B20 PtAl in P213
functional: r²SCAN
lattice parameter a: 4.878 Å
density: 12.71 g cm⁻³
mean nearest-neighbour distance: 2.603 Å
minimum first-shell distance around Pt: 2.603 Å
largest Pt–ligand distance in the first coordination shell: 2.625 Å
expt.: a = 4.863 Å (FeSi type, powder XRD with LaB6 standard), density 12.8 g/cm³ (X-ray)